First-principles data

ZnBeTe2 [#115], +0.75% strain applied along the [001] axis
functional: DSH
calculated minimum vertical band gap: 3.006 eV

Mg2SrPAs [#156]
functional: DD-r2SCANH
calculated minimum vertical band gap: 3.034 eV

AlInZnS4 [#82], +3% equibiaxial strain in (100), other strain components zero
functional: DFT (r2SCAN)
calculated minimum vertical band gap: 2.470 eV

ordered Ba0.5Ca0.5WO4 [#119], keeping the BaSrW2O8 lattice
functional: hybrid DFT (HSE06)
calculated minimum vertical band gap: 6.165 eV

HgLiCsSe2 [#119]
functional: r2SCAN0
calculated minimum vertical band gap: 2.603 eV

KLaTi2O6 [Imm2], on the lattice of KLaSn2O6
functional: PBEsol+U
calculated minimum vertical band gap: 2.391 eV

SrO3 [#41], pressure: 5 GPa
functional: optPBE-vdW
calculated minimum vertical band gap: 2.181 eV

ordered Ga0.25Al0.75P0.75Sb0.25 [#38]
functional: vdW-DF-cx
calculated minimum vertical band gap: 0.506 eV

AuRb2H [#166]
functional: hybrid DFT (HSE06)
calculated minimum vertical band gap: 2.932 eV

Bi3SbS3Te3 [Pm], -2.4% uniaxial strain along [010], other dimensions held
functional: rVV10
calculated minimum vertical band gap: 0.354 eV

AlGa2Sb3 [#119], +3.6% strain applied along the [100] axis
functional: hybrid DFT (HSE06)
calculated minimum vertical band gap: 0.797 eV

ScSb2S4Br [#12]
functional: hybrid DFT (HSE06)
calculated minimum vertical band gap: 2.065 eV

LiO (dilithium peroxide) [#187], pressure: 12 GPa
functional: hybrid DFT (HSE06)
calculated minimum vertical band gap: 4.505 eV
expt.: LiO (P63/mmc) at ambient pressure: optical gap 3.0 eV (powder, 295 K, UV/Vis diffuse reflectance)

SnAlAgS4 [#82], keeping the AgAlSnSe4 lattice
functional: hybrid DFT (HSE06)
calculated minimum vertical band gap: 2.569 eV

Al2InP2As [#119], -3.6% strain applied along the [110] axis
functional: hybrid DFT (HSE06)
calculated minimum vertical band gap: 2.433 eV

ordered Cd0.5Zn0.5Sn0.5Ge0.5O2 [#6], shear strain of +1.5% between the [010] and [001] directions
functional: DFT (PBEsol)
calculated minimum vertical band gap: 0.707 eV

As2O3 (arsenious oxide) [#159]
functional: HISS
calculated minimum vertical band gap: 4.662 eV
expt.: As2O3 (monoclinic, P21/c): band gap 4.0 eV

SrSiO3 [Pm-3m], +1.5% uniaxial strain along [110]
functional: hybrid DFT (HSE06)
calculated minimum vertical band gap: 5.125 eV

Ag2YLaSr2Se6 [#8], keeping the Sr2YLuAg2Se6 lattice
functional: r2SCAN-L
calculated minimum vertical band gap: 0.901 eV

ordered In0.25Al0.75Sb [#25], -0.8% strain applied along the [100] axis
functional: DFT (LDA)
calculated minimum vertical band gap: 0.970 eV

PbMg4SeTe4 [I4/mmm], at 6 GPa
functional: HISS+SOC
calculated minimum vertical band gap: 0.936 eV

AlSe (aluminium monoselenide) [#166]
functional: GW (G₀W₀@r2SCAN)
calculated minimum vertical band gap: 3.561 eV

solid hydrogen peroxide (HO), pressure: 6 GPa
functional: HSE06+D3
calculated minimum vertical band gap: 7.426 eV

CdPbF6 [R-3]
functional: DFT (LDA)
calculated minimum vertical band gap: 2.324 eV